Calculations on InAl3As4 (Amm2) with PET-OMat-S+D3(BJ) (machine-learned potential) yield a relative energy vs. Pmm2 ordering of 8.721 meV per atom.
With PBEsol, we obtain for CuZnP2O7 (C2/m, monoclinic) (remark: not the ground state) a DOS within ~0.4 eV of EF of 0.189 states/eV per atom, a DOS spin polarization near EF of -38.62 %, a highest spin magnetic moment among all atomic sites of 0.644 μB and a relative energy vs. C2 ordering of 1.894 meV per atom.
With TM, we obtain for CaMnRuGe2 (I-4m2) (spins up-up-down) a magnetic moment per atom of 0.18 Bohr magnetons per atom.
With MACE-MPA-0 (machine-learned potential), we obtain for 211 MAX phase vanadium aluminum carbide an E_form of -0.54 eV/atom. Measurements on V2AlC (P63/mmc) find a formation enthalpy of -188.3 kJ/mol, or -0.4879 eV/atom (298 K, from measured equilibrium temperature).